Computed values

Ag2MgGeS4(010) surface (Pc, No. 7) | DFT-r2SCAN (remark: on (010), next to Mg and S) | r²SCAN barrier height E_b for dissociative chemisorption of gaseous H2: 1.266 eV | E_a(H2* dissociation, r2SCAN): 1.38 eV | energy of the H2 dissociation transition state with the r2SCAN functional: 1.27 eV | E_ads(dissociated H2, adjacent fragments, r2SCAN): 1.18 eV
TbVO4 (I41/a) | DFT-r2SCAN | formation energy: -3.29 eV atom⁻¹
Mg2HfZr2 (I4/mmm, No. 139) | DFT-r2SCAN | total magnetic moment per atom: 0.00 μB per atom
SrSc2Pt3 (Pnma, No. 62) | DFT-r2SCAN | density: 10.16 g/cm³ | energy above the lowest-energy combination of other phases: 110 meV per atom | cohesive energy E_c: 5.55 eV atom⁻¹ | density of states at the Fermi level: 0.55 per eV per atom
Mn2NbS6 (P-31m, No. 162) | r2SCAN+rVV10 (remark: the magnetic order is undecided) | maximum local magnetic moment: 2.67 μ_B | μ_0M: 0.00 T | magnitude of the spin polarization at the Fermi level: 0.00 % | energy of the lowest non-ferromagnetic order relative to the ferromagnetic state: -2 meV per magnetic atom
orthorhombic antiperovskite Sr3SiO(100) surface | DFT-r2SCAN | E_ad (intact CH4, r2SCAN): -0.11 eV
chalcopyrite copper aluminum disulfide (I-42d, No. 122) | r2SCAN+rVV10 | (001) surface energy (lowest-energy termination): 0.971 J/m2
pyrite-type nickel diarsenide | DFT-r2SCAN | modulus of rigidity: 75 GPa | elastic modulus (E): 187 GPa
LaTh2As3 (C2/m, No. 12) | r2SCAN+rVV10 | formation energy: -1.70 eV atom⁻¹
Hf3Ir (I-42m, No. 121) | DFT-r2SCAN | density: 15.03 g/cm³ | energy above the lowest-energy combination of other phases: 28 meV per atom | cohesive energy E_c: 7.13 eV atom⁻¹ | density of states at the Fermi level: 0.95 per eV per atom
NaCl-type barium oxide | r2SCAN+rVV10 | cell volume per atom: 21.0 Å³/atom
molybdenite (molybdenum disulfide) (P63/mmc, No. 194), Mo self-interstitial | the study of a defect in HSE06 (with r2SCAN+rVV10's lattice and size correction) | donor ionisation energy E_C − E_D calculated with HSE06: 0.30 eV | HSE06 acceptor ionisation energy of the defect, measured from the top of the valence band: 1.16 eV | HSE06 energy separation between the deepest defect level and the nearest band edge: 0.55 eV
CdZn3S4 (P-43m) | a hybrid's calculation of manganese's light (HSE06 ΔSCF on r2SCAN+U's structure, scaled to measurement) | luminescence energy of divalent manganese: 2.181 eV
Sc2TiO5 (Cmc21, No. 36), Sc-site Mg | r2SCAN, against HSE06's band edges | donor level below the CBM: 3.69 eV | acceptor ionization energy ΔE_A from the valence band edge: 1.29 eV | depth ΔE of the deepest defect level from the closer of E_c and E_v: 1.29 eV
Mn5Al (Cmmm, No. 65), compare: mixture | RPBE against the same mixture relaxed again | RPBE reaction energy for formation from the competing phases: 33 meV per atom
KInTe2 (I-42d, No. 122) | DFT-HSE06 | calculated band gap: 1.86 eV
Mg2Ni3P(10-11) surface (R-3m, No. 166), NSP calculation | r2SCAN+rVV10 | γ_surf: 1.77 J/m2
minium (red lead), interstitial Li atom | the study of a defect (r2SCAN, against HSE06's band edges) | ΔE_f of the defect at midgap under optimal growth conditions for its formation: 0.57 eV | interstitial E_f at E_F = E_g/2 (elemental chemical potential): -2.26 eV
ScTi2Sn (Cmcm, No. 63) | r2SCAN+rVV10 | formation energy: -0.38 eV atom⁻¹
HgBiAs (C2/m, No. 12) | r2SCAN+rVV10 | cell volume per atom: 26.4 Å³/atom
Hg7Cd4PdTe8S4 (P1, No. 1) | r2SCAN+rVV10 | maximum local magnetic moment: 0.60 μ_B | μ_0M: 0.00 T | energy of the lowest non-ferromagnetic order relative to the ferromagnetic state: -22 meV per magnetic atom
Ni2V4O9 (P-1, No. 2) | DFT-HSE06 | formation energy: -2.35 eV atom⁻¹
NaIrSe2(0001) surface (P-3m1, No. 164) | r2SCAN+rVV10 | γ_surf: 0.71 J/m2
BeGa2S4(001) surface (I-42m, No. 121) | DFT-PBEsol | γ_surf: 0.69 J/m2
LuMg24Al15N32 (P1, No. 1) | r2SCANh | total magnetic moment per atom: 0.00 μB per atom
W2Mn3Si (P63/mmc) | DFT-r2SCAN | maximum local magnetic moment: 1.90 μ_B | μ_0M: 0.00 T | magnitude of the spin polarization at the Fermi level: 0.00 % | energy of the lowest non-ferromagnetic order relative to the ferromagnetic state: -23 meV per magnetic atom
strontium zinc oxide (SrZnO2) (P3121, No. 152) | DFT-r2SCAN | cell volume per atom: 15.2 Å³/atom; vs measured: SrZnO2 (Pnma): volume = 13.90 Å³/atom (diffraction)
ZnGa2SiAs4 (I-42m, No. 121), interstitial O atom | the study of a defect in DD-RSH-CAM (with r2SCAN's lattice and size correction) | DD-RSH-CAM acceptor transition level of the defect relative to the valence band maximum: 1.46 eV | DD-RSH-CAM depth of the defect's deepest level from the nearer band edge: 0.36 eV
Mn3Ni (P63/mmc, No. 194) | DFT-r2SCAN | total magnetic moment per atom: 0.89 μB per atom
Fe4Ni5Zn (C2/m, No. 12) | DFT-r2SCAN | Wulff-averaged surface energy: 2.21 J/m2 | flatness of the minimum-surface-energy crystal shape: 1.02 | equilibrium crystal shape (ECS) elongation: 1.01 | Wulff shape sphericity Ψ: 0.94 | formation energy at a particle size of 5 nm: 0.098 eV atom⁻¹
ZrTi12Sn3O32 (C2, No. 5) | r2SCANh | calculated band gap: 3.84 eV
ordered GaSe0.5S0.5 (R3m, No. 160) | G0W0 with spin-orbit coupling | calculated band gap: 2.55 eV